DFT results

| Compound | Space group | System | Functional | Remark | Result | expt. |
|---|---|---|---|---|---|---|
| NaBiF6 | Fm-3m | - | PBEsol | - | electron effective mass 1.10 m0 | - |
| Hf5 N5 O2 | C2/m | uniaxial [010] strain of -1.5%, laterally clamped | r2SCAN | - | average nearest-neighbour interatomic distance 2.150 Å; distance from hafnium to the closest atom in its first coordination shell 2.100 Å; largest Hf–ligand distance in the first coordination shell 2.392 Å | - |
| Co3 Fe4 Rh1 | P4/mmm | -3.6% equibiaxial strain in (001) | LDA | - | magnetization M 2.06 Bohr magnetons per atom | - |
| C1 O2 Ti2 | I-4m2 | uniaxial strain ∥ [100]: +2% | PBEsol | without LO-TO splitting | highest-frequency Γ mode without LO–TO splitting 715 cm-1 | - |
| Hf1 Si2 Ti1 | Pmn21 | - | PBEsol | - | largest Hf–ligand distance in the first coordination shell 2.890 Å | - |
| Si3H | P-3m1 | -1% biaxial strain in the (0001) plane | rev-vdW-DF2 | without LO-TO splitting | highest-frequency Γ mode without LO–TO splitting 2113 cm-1 | - |
| beta-cuprous chloride | - | -1.5% equibiaxial strain in (0001) | PBEsol | - | unit-cell edge length a 3.664 Å; c-axis lattice parameter 6.299 Å; crystallographic density Dx 4.490 g/cm^3; average nearest-neighbour interatomic distance 2.252 Å; distance from chlorine to the closest atom in its first coordination shell 2.252 Å; largest Cl–ligand distance in the first coordination shell 2.298 Å | unstrained CuCl (F-43m): density = 4.19 g/cm³; unstrained CuCl (P63mc): a = 3.91, c = 6.42 Å (high-temperature form, above 412 C) |
| tetragonal barium titanium oxide | - | - | PW91 | without LO-TO splitting | highest-frequency Γ mode without LO–TO splitting 544 cm-1 | highest zone-centre phonon = 515 cm⁻¹ (single crystal, Raman) |